Simulation summary

We ran GW (G0W0 from PBE) on In2AlAs3 (P3m1, trigonal) (uniaxial [1-100] strain of -3%) and found that its calculated band gap is 0.66 eV. When In3Te4 (R-3m, rhombohedral) (biaxially strained by +0.8% in the (0001) plane) is calculated with r2SCAN+rVV10, the calculated band gap is 0.00 eV. Experiment gives Mg0.5Zn0.5O (alloy, P63mc) a band gap of 4.5 eV (film). We ran r2SCAN+D4 on ordered Mg0.5Zn0.5O (P3m1, trigonal) (uniaxial [0001] strain of +2%) and found that its calculated band gap is 2.04 eV. When TiRuIrAl (P4mm, tetragonal) (uniaxial [001] strain of -1.5%) is calculated with PET-MAD-S 1.6 (machine-learned potential), the energy relative to the unstrained cell is 3.326 meV/atom and the uniaxial stress, positive in tension is -5.377 GPa. We ran DFT (LDA) on Mn2Al2PbSi (P4mm, tetragonal) (non-spin-polarized) and found that its volume is 15.4 Å³/atom. We ran PBE+U on Gd4EuGeSi2 (I4/mcm, tetragonal) and found that its largest spin moment on one atom is 7.070 μB. We ran MACE-MPA-0 (machine-learned potential) on TiWSi4 (F222, orthorhombic) and found that its volume is 13.7 Å³/atom. In experiments on unstrained GaN (P63mc), the volume is 11.52 Å³/atom (diffraction). We ran PET-OMat-S (machine-learned potential) on wurtzite GaN (biaxially strained by -0.75% in the (0001) plane) and found that its volume is 11.6 Å³/atom.